Computed values

SnGe3Si2N8 in No. 6 | HSE06@PBE | calculated smallest direct gap 3.669 eV
TiO2 in C2221 | LAK | calculated smallest direct gap 3.975 eV [measured: TiO2 (anatase, I41/amd): smallest direct gap = 3.98 eV (experiment quoted from earlier work)]
Al5GaN6 in P3m1 | DFT-r2SCAN | calculated smallest direct gap 4.043 eV
K2TiMoO6 in No. 38 | DFT-PBE | calculated smallest direct gap 1.349 eV
In5AlP4As2 in Cm, on the lattice of Ga5AlP4As2 | DFT-PBE | calculated smallest direct gap 1.534 eV
hafnium germanate in No. 47, at p = 5 GPa | DFT-PBEsol | calculated smallest direct gap 1.385 eV
magnesium titanium trioxide in No. 99 | PBE+D3(BJ) | calculated smallest direct gap 3.229 eV [measured: MgTiO3 (geikielite, R-3): band gap = 3.7 eV]
orthorhombic tridymite (silicon(IV) oxide) in No. 20, under biaxial strain of -2% in the (001) plane | DFT-PBE | calculated smallest direct gap 5.571 eV [measured: unstrained SiO2 (P42/mnm): optical gap = 8.75 eV (single crystal, 290 K, optical absorption threshold)]
Li2TaNbO6 in No. 123 | PBE0@PBE | calculated smallest direct gap 4.539 eV
β-tritin tetranitride | DFT-r2SCAN | calculated smallest direct gap 0.289 eV [measured: Sn3N4 (γ, spinel, Fd-3m): band gap = 1.6 eV (direct, approximate)]
rock-salt strontium monoxide in No. 225, -1% strain applied along the [001] axis | HSE06@PBE | calculated smallest direct gap 5.065 eV [measured: unstrained SrO (NaCl structure, Fm-3m): smallest direct gap = 5.79 eV (2 K, at X)]
HfSe2 in P42/nmc, at 0.5 GPa | DFT-PBE (remark: doubtful: the gap is so narrow that the bands may be crossed or inverted) | calculated smallest direct gap 0.198 eV [measured: HfSe2 (1T, P-3m1) at ambient pressure: smallest direct gap = 2.02 eV (reflectivity)]
3C-carborundum in No. 216, +1.5% biaxial (001) strain at constant perpendicular cell length | DFT-PBE | calculated smallest direct gap 4.495 eV [measured: unstrained SiC (3C, F-43m): smallest direct gap = 6.0 eV (298 K)]
In2AlP2As in No. 156 | DFT (LDA) | calculated smallest direct gap 0.620 eV
MgZn3S4 in P3m1 | HSEsol | calculated smallest direct gap 3.479 eV [measured: Zn0.75Mg0.25S (alloy, P63mc): band gap = 3.95 eV (film, 300 K, optical transmission)]
GaAlN2 in No. 156 | DFT-PBE | calculated smallest direct gap 2.732 eV
alpha-plumbous oxide in No. 129 | HSEsol | calculated smallest direct gap 3.158 eV [measured: smallest direct gap = 2.84 eV (300 K, optical absorption)]
Sr2TiSnO6 in No. 123 | DFT (LDA) | calculated smallest direct gap 2.891 eV
In3GaP4 in No. 160, -1.5% strain applied along the [0001] axis | DFT-PBEsol | calculated smallest direct gap 0.530 eV [measured: In0.75Ga0.25P (P63mc): band gap = 1.6 eV (nanostructure, 10 K, photoluminescence assigned to band-to-band emission)]
MgZnO2 in No. 8, at p = 12 GPa | HSEsol | calculated smallest direct gap 3.828 eV [measured: MgZnO2 (alloy, P63mc): band gap = 4.5 eV (film)]
InGa5P3As3 in No. 6, -4.5% strain applied along the [100] axis | HSE06@PBE | calculated smallest direct gap 1.457 eV
hexagonal zinc monoselenide, +2% biaxial (0001) strain at constant perpendicular cell length | HSE06@PBE | calculated smallest direct gap 2.000 eV [measured: unstrained ZnSe (wurtzite, P63mc): band gap = 2.8 eV (300 K, direct)]
InGa2N3 in Cm | HSE06@PBE | calculated smallest direct gap 1.847 eV
In4TeSeS2 in No. 156 | DFT-r2SCAN | calculated smallest direct gap 0.396 eV
InAlP2 in R3m, +2.4% uniaxial strain along [11-20] | DFT-PBEsol | calculated smallest direct gap 1.188 eV [measured: Al0.5In0.5P (alloy, F-43m): smallest direct gap = 2.69 eV (film, 5 K)]
Ga3AlN4 in P3m1 | DFT-HSE06 | calculated smallest direct gap 3.679 eV [measured: Ga3AlN4 (alloy, P63mc): band gap = 3.95 eV (film, 106 nm, 300 K, spectroscopic ellipsometry)]
SiGe3O8 in No. 71 | GLLB-SC | calculated smallest direct gap 4.344 eV
zinc telluride, uniaxially strained by +3% along [110], zero transverse strain | PBE+D3(BJ) | calculated smallest direct gap 1.093 eV [measured: unstrained ZnTe (zincblende, F-43m): band gap = 2.3 eV]
yttrium orthoniobate in No. 13, starting from the P2/c structure | DFT-PBE | calculated smallest direct gap 3.705 eV [measured: YNbO4 (C2/c): optical gap = 4.3 eV (luminescence excitation spectrum)]
HfSnO4 in No. 65 | DFT-HSE06 | calculated smallest direct gap 4.040 eV
Sb2Se2Te in No. 160, +2% biaxial (0001) strain at constant perpendicular cell length | HSE06@PBE | calculated smallest direct gap 0.283 eV
Zn2SiGeN4 in No. 7 | DFT-PBEsol | calculated smallest direct gap 2.736 eV